Cl2Hg3Te2 (I2_13) by DFT-HSE06 -> calculated least direct gap 2.87 eV [experiment: smallest direct gap 2.82 eV (295 K, absorption edge)]
YWO3N (Cc) by r2SCAN+rVV10 -> volume 12.4 Å³ per atom
LiNaS2Zn (P3m1) by r2SCANh -> volume 18.2 Å³ per atom
Cl2F4TiV (P1) by r2SCAN+U -> net moment 0.38 μB per atom